Compound & Symmetry & System & Functional & Remark & Result & measured \\
\hline
Sn$_3$S$_2$Te$_4$ & P3m1, No. 156 & - & MS-PBEl & - & density of states within about 0.2 eV of the Fermi level 0.264 states/eV per atom & - \\
ZrNiSb & Cmcm, No. 63 & - & vdW-DF-cx & doubtful: it includes the strain energy of another functional's geometry & energy of formation -0.45 eV per atom & - \\
Ti$_2$Co$_4$InAl & P4/mmm, No. 123 & - & OFR2 & - & net moment 0.25 μB per atom & - \\
BaSrCaFeO$_6$ & P4$_2$/mmc, No. 131 & - & GGA-PBEsol & - & density of states within about 0.4 eV of the Fermi level 0.490 states/eV per atom; spin polarisation near the Fermi level -43.49 %; highest zone-centre vibration of the computed cell 725.9 cm⁻¹; largest spin moment on one atom 2.209 μB; energy relative to the F-43m order -1.425 meV/atom & - \\
Mn$_7$Ge & Fm$\bar{3}$m, No. 225 & - & PBEsol+SOC & - & density of states within about 0.2 eV of the Fermi level 1.472 states/eV per atom; largest spin moment on one atom 3.374 μB; largest orbital moment on one atom, in size 0.005 μB & - \\
NiPt$_2$ & Cmmm, No. 65 & - & PET-OMat-S (machine-learned potential) & - & volume 14.2 Å³ per atom & - \\
TiMoRu$_2$ & P4/mmm, No. 123 & - & AM05 & doubtful: it includes the strain energy of another functional's geometry & energy of formation -0.26 eV per atom & - \\
Sr$_2$CoB$_2$O$_6$ & C2/m, No. 12 & +3% biaxial strain in the (001) plane & vdW-DF & doubtful: the run may have ended in a false, metastable or unconverged electronic or spin state & density of states within about 0.4 eV of the Fermi level 0.327 states/eV per atom; spin polarisation near the Fermi level -95.09 % & - \\
anti-La2O3-type magnesium nitride & - & - & GGA-PBEsol & - & volume 11.5 Å³ per atom & - \\
cesium potassium rubidium oxide Cs3KRb2O6 & Imm2 & +2.4% biaxial strain in the (001) plane, other dimensions held & GGA-PBEsol & - & hole mass (harmonic mean over directions) 2.176 m_e; energy relative to the unstrained cell 4.163 meV/atom; mean in-plane stress, positive in tension 1.332 GPa & - \\
Mg$_2$AsP$_7$ & P1, No. 1 & -3% uniaxial strain along [001], other dimensions held & HSE & - & mean distance to the nearest neighbour 2.258 Å; shortest distance from Mg to its first shell of neighbours 2.565 Å; longest distance from Mg to its first shell of neighbours 2.904 Å & - \\
BYNO (Ba$_2$YNbO$_6$) & Fm$\bar{3}$m, No. 225 & +2.4% biaxial strain in the (001) plane, other dimensions held & HSE06@PBE & - & theoretical smallest direct gap 4.721 eV & unstrained Ba2YNbO6 (Fm-3m): band gap 3.8 eV (powder, diffuse reflectance) \\